| formula | space group | case | functional | remark | result | experimental value |
|---|---|---|---|---|---|---|
| rhombohedral Al4Hf3C6 | R-3m | (0001) plane strained biaxially by -0.75% | r²SCAN | doubtful: the k-mesh, or the interpolation on it, may be too coarse | mean density of states in a window of roughly ±0.4 eV centred on EF 0.128 states/eV per atom | - |
| monoclinic GaAlO3 | Cm | +2% equibiaxial strain in (001), other strain components zero | PBE+D3(BJ) | - | theoretical lowest direct band-gap energy E_dir 2.979 eV | GaAlO3 (alloy, R-3c): band gap = 6.45 eV (film, XPS energy-loss onset) |
| monoclinic Bi5SbAs6 | Cm | - | GGA-PBE | - | mean density of states in a window of roughly ±0.4 eV centred on EF 0.216 states/eV per atom | - |
| Pb2TiSnO6 | P4/mmm | - | LDA | - | c13 120.8 GPa; c33 320.7 GPa; c44 91.44 GPa | - |